{"compound": "BaLi2P2Sr", "space_group": "P-3m1", "method": "HSE06", "net moment [μB/atom]": 0.00}
{"compound": "10H-CSi", "space_group": "P3m1", "method": "HSE06+D3", "volume [Å³/atom]": 10.1, "experiment": "volume = 10.34 Å³/atom (diffraction)"}
{"compound": "B3La3N", "space_group": "R3m", "method": "r²SCAN", "calculated band gap [eV]": 0.00}
{"compound": "CuCdZnTe3", "space_group": "Cm", "system": "(101) surface", "method": "r2SCAN+rVV10", "surface energy [J/m2]": 0.50}